1. CdSr, (110)-cut slab, about 11 Å thick, with La for the outermost Sr: optB88-vdW electron work function 3.40 eV
2. trigonal ordered CdS0.5Te0.5 (P3m1, trigonal), under -0.75% of biaxial strain in the (0001) plane (on the ordered crystal's own axes): DFT-PBEsol unit cell dimension a 4.305 Å, c lattice constant 7.224 Å
3. cubic PdSe2 (100) (Pa-3, cubic), 9.3 Å film: DFT (LDA) electron work function 4.98 eV [measured: PdSe2 (puckered pentagonal layered, Pbca): work function 4.88 eV (film, 20 layers, Kelvin probe force microscopy)]
4. rutile SnO2 (P42/mnm), neutral H interstitial, 24-atom cell, Sn-rich: r²SCAN+rVV10 (remark: doubtful: it includes the strain energy of another functional's geometry) energy of formation 0.73 eV
5. monoclinic GaAl2In3P3As3 (010) (Cm, monoclinic), 12.3 Å film: MS2 (remark: doubtful: it includes the strain energy of another functional's geometry) surface energy σ 0.76 J m-2
6. ordered GeS0.5Se0.5, V_{Se}^× center in a sheet, 32-atom cell: revPBE (remark: doubtful) valence band maximum below the vacuum level 4.29 eV
7. orthorhombic HfSiO4 (Cmmm, orthorhombic): DFT-PBE calculated minimum direct band gap 1.833 eV
8. rhombohedral ordered LiCl0.75Br0.25 (11-20) (R-3m, rhombohedral), 7.4 Å film: DFT-PBE EA 1.83 eV
9. orthorhombic CoMnSi (100) (Pnma, orthorhombic), 5.6 Å film: DFT (LDA) electronic DOS in a window of about ±0.2 eV centered on the Fermi energy 0.831 states/eV per atom, spin polarization around the Fermi energy -25.82 %, largest atomic spin magnetic moment 3.184 Bohr magnetons
10. GaAl2As2P (Cm), (010) surface, 8.0 Å film: DFT-PBE ⟨dNN⟩ 2.393 Å, slab thickness between the outermost nuclei 6.560 Å, shortest interatomic distance 2.342 Å
11. trigonal Ga5InP3As3 (10-10) (P31m, trigonal), 6.0 Å film: HSE06@PBE calculated minimum direct band gap 2.099 eV
12. monoclinic ordered TaAs0.5P0.5 (Pc, monoclinic): PET-OMAD-S (machine-learned potential) alloy formation enthalpy from the I41md parent compounds TaAs and TaP 16.64 meV/atom
13. Mo2S3Te (Pmn21), neutral Mo interstitial, 24-atom cell: rev-vdW-DF2 largest host-atom relaxation distance 0.934 Å
14. tetragonal NbTiSr2O6 (I4/m, tetragonal), V_{Sr}^× center, 30-atom cell, from the pure elements: MACE-MPA-0 (machine-learned potential) energy of formation 2.78 eV
15. hexagonal WS2 (P63/mmc, hexagonal): DFT-PBEsol calculated energy band gap 0.83 eV [measured: band gap 1.35 eV (indirect)]
16. Na2CuF4 (P21/c): DFT (LDA) largest atomic spin magnetic moment 0.692 Bohr magnetons
17. rhombohedral TaSiC2 (R3m, rhombohedral): DFT-PBE electronic DOS in a window of about ±0.2 eV centered on the Fermi energy 0.379 states/eV per atom, average band velocity magnitude at EF 3.760 10⁵ m/s
18. trigonal Nb2Ta2CN3 (P3m1, trigonal): PET-OMat-S (machine-learned potential) bulk modulus 314 GPa
19. tetragonal Ni2BaPAs (I4mm, tetragonal): DFT (LDA) (remark: doubtful: it includes the strain energy of another functional's geometry) ΔHf -0.79 eV atom⁻¹
20. Ta2O5 (Cmmm), (010) surface, 13.1 Å film: PBE0@PBE calculated minimum direct band gap 4.434 eV [measured: bulk Ta2O5 (Amm2): band gap 4.0 eV (powder, diffuse reflectance)]
21. tetragonal PbS2 (100) (I4/mcm, tetragonal), 12.1 Å film: DFT-PBEsol valence band maximum below the vacuum level 4.71 eV
22. rhombohedral CuAl (11-20) (R-3m, rhombohedral), 7.0 Å film: DFT (LDA) electron work function 4.66 eV
23. cubic KI (110) (Pm-3m, cubic), 6.1 Å film: DFT-PBE ⟨dNN⟩ 3.638 Å, slab thickness between the outermost nuclei 3.178 Å, shortest interatomic distance 3.638 Å
24. NiAs-type SnPt: PET-OMat-S (machine-learned potential) ΔHf -0.58 eV atom⁻¹ [measured: formation enthalpy -117.2 kJ/mol (298 K, direct calorimetry)]